Gd2CCl (11-20) in R-3m, rhombohedral (thickness t = 7.3 Å) was studied in DFT-r2SCAN, where its N(E) within ~0.2 eV of E_F equals 0.221 states/eV per atom, its electron spin polarization in an energy window around E_F equals 92.89 % and its largest on-site spin moment equals 7.118 μ_B.
The (100) surface of YNiSiN in P4/nmm (9.0 Å film) was studied in DFT-PBEsol, where its N(E) within ~0.2 eV of E_F equals 0.562 states/eV per atom.
RhPtGe in F-43m, cubic was studied in MS-PBEl, where its N(E) within ~0.2 eV of E_F equals 0.340 states/eV per atom and its mean Fermi velocity ⟨v_F⟩ equals 8.694 10⁵ m/s.
CaGa2Al (001) in Pnma, orthorhombic (thickness t = 11.2 Å) was studied in DFT-r2SCAN, where its N(E) within ~0.2 eV of E_F equals 0.288 states/eV per atom.
Zr2Co2Al (100) in Immm, orthorhombic (thickness t = 4.0 Å) was studied in DFT-r2SCAN (remark: doubtful), where its N(E) within ~0.2 eV of E_F equals 0.622 states/eV per atom.
Within DFT-HSE06, Cu8Al3 (100) in C2/m, monoclinic (thickness t = 8.0 Å) (remark: doubtful) is found to have a N(E) within ~0.2 eV of E_F of 0.273 states/eV per atom.
Within BLYP, ScNbC2 in P6_3/mmc, hexagonal is found to have a N(E) within ~0.2 eV of E_F of 0.184 states/eV per atom.
Within DFT-PBEsol, Sc4Ir2Pt in R-3m, rhombohedral is found to have a N(E) within ~0.2 eV of E_F of 0.508 states/eV per atom.
Within DFT-PBEsol, a (110) film of V2Mo (about 11 Å thick, with Ge for the outermost V) is found to have a N(E) within ~0.2 eV of E_F of 0.764 states/eV per atom.
Within HISS, NpPd2Si2 in I4/mmm, tetragonal (remark: not the ground state) is found to have a N(E) within ~0.2 eV of E_F of 0.460 states/eV per atom, an electron spin polarization in an energy window around E_F of -18.91 % and a largest on-site spin moment of 3.767 μ_B.
A film with its surfaces parallel to the (111) planes of Ag3ZnIn8 (~11 Å thick, outermost In replaced by Sn) was studied in DFT-r2SCAN, where its N(E) within ~0.2 eV of E_F equals 0.462 states/eV per atom.
Within DFT-r2SCAN, Fe6Ga2Al (100) in C2/m, monoclinic (thickness t = 5.9 Å) is found to have a N(E) within ~0.2 eV of E_F of 0.516 states/eV per atom, an electron spin polarization in an energy window around E_F of -27.24 % and a largest on-site spin moment of 3.161 μ_B.
Within rMS-RPBEl, LaCu2GaSn in P4/nmm, tetragonal (remark: doubtful) is found to have a N(E) within ~0.2 eV of E_F of 0.437 states/eV per atom.
Within r2SCAN+SOC, TaRh2Zn (100) in I4/mmm, tetragonal (thickness t = 6.1 Å) is found to have a N(E) within ~0.2 eV of E_F of 0.966 states/eV per atom.
Within v2-sregTM, the (110) surface of Hf3SiN in Cmcm (12.9 Å film) is found to have a N(E) within ~0.2 eV of E_F of 0.623 states/eV per atom.
Within TM, Ti3Ga in Pmmn, orthorhombic is found to have a N(E) within ~0.2 eV of E_F of 0.847 states/eV per atom.
The (101) surface of Ta5Fe in P4/mmm (9.1 Å film) was studied in DFT-r2SCAN, where its N(E) within ~0.2 eV of E_F equals 0.798 states/eV per atom, its electron spin polarization in an energy window around E_F equals -7.81 % and its largest on-site spin moment equals 1.874 μ_B.
Within optB86b-vdW, a (101) film of Ti3Mo2Zn (about 9 Å thick ({310} on the underlying cubic axes), with Nb for the outermost Ti) is found to have a N(E) within ~0.2 eV of E_F of 1.107 states/eV per atom.
Within DFT-r2SCAN, a film with its surfaces parallel to the (110) planes of Sc2RuSn (thickness: approx. 9 Å, indexing: ordered cell, substitution: Fe for outermost Ru) is found to have a N(E) within ~0.2 eV of E_F of 0.703 states/eV per atom, an electron spin polarization in an energy window around E_F of -8.04 % and a largest on-site spin moment of 2.403 μ_B.
Ba2Zn in I4/mmm was studied in vdW-DF3-opt1, where its N(E) within ~0.2 eV of E_F equals 1.052 states/eV per atom and its mean Fermi velocity ⟨v_F⟩ equals 3.996 10⁵ m/s.
Fe3B (010) in Pnma, orthorhombic (thickness t = 6.5 Å) was studied in DFT-PBEsol, where its N(E) within ~0.2 eV of E_F equals 0.849 states/eV per atom, its electron spin polarization in an energy window around E_F equals -20.79 % and its largest on-site spin moment equals 2.458 μ_B.
Mg2Pd (101) in I4/mcm, tetragonal (thickness t = 8.4 Å) was studied in r2SCAN+SOC, where its N(E) within ~0.2 eV of E_F equals 0.359 states/eV per atom.
Within DFT-r2SCAN, InBNP in Cm, monoclinic is found to have a N(E) within ~0.2 eV of E_F of 0.221 states/eV per atom.
Within DFT-HSE06, NiCo2Ge2 (11-20) in P-6m2, hexagonal (thickness t = 7.7 Å) (remark: not the ground state) is found to have a N(E) within ~0.2 eV of E_F of 0.257 states/eV per atom, an electron spin polarization in an energy window around E_F of 30.05 % and a largest on-site spin moment of 1.916 μ_B.
Within DFT-r2SCAN, BaPd5Ga2 (100) in Immm, orthorhombic (thickness t = 9.9 Å) is found to have a N(E) within ~0.2 eV of E_F of 0.315 states/eV per atom.
A film with its surfaces parallel to the (010) planes of Ti4In (~8 Å slab cut parallel to the {001} planes of the tetragonal parent structure) was studied in DFT-HSE06 (remark: doubtful: the cells may be in different spin or electronic states, so their differences needn't come from the stated change), where its N(E) within ~0.2 eV of E_F equals 1.099 states/eV per atom.
Within r2SCAN+SOC, CaY2Cu6 (10-10) in P6/mmm, hexagonal (thickness t = 6.3 Å) (remark: doubtful) is found to have a N(E) within ~0.2 eV of E_F of 0.736 states/eV per atom.
Within DFT-PBEsol, BaMn2Bi2 in I4/mmm (remark: not the ground state) is found to have a N(E) within ~0.2 eV of E_F of 0.941 states/eV per atom, an electron spin polarization in an energy window around E_F of -46.67 % and a largest on-site spin moment of 3.814 μ_B. Measurements on BaMn2Bi2 (I4/mmm) find an ordered moment of 3.83 μB (for Mn, at 4 K, by neutron diffraction, on a single crystal).
Within MS1, Heusler NbNi2Ga in Fm-3m, cubic is found to have a N(E) within ~0.2 eV of E_F of 0.550 states/eV per atom and a mean Fermi velocity ⟨v_F⟩ of 3.761 10⁵ m/s.
Within DFT-HSE06, a film with its surfaces parallel to the (100) planes of Sr2Pd2Ga (≈10-Å-thick layer, indices in the ordered crystal's lattice basis) is found to have a N(E) within ~0.2 eV of E_F of 0.406 states/eV per atom.
Within r2SCAN+rVV10, a two-dimensional crystal of TaTe2 in R3m, rhombohedral (1L) is found to have a N(E) within ~0.2 eV of E_F of 0.884 states/eV per atom.
Within HISS, the (10-10) surface of BaPdIn in P-62m (20.1 Å film) is found to have a N(E) within ~0.2 eV of E_F of 0.407 states/eV per atom.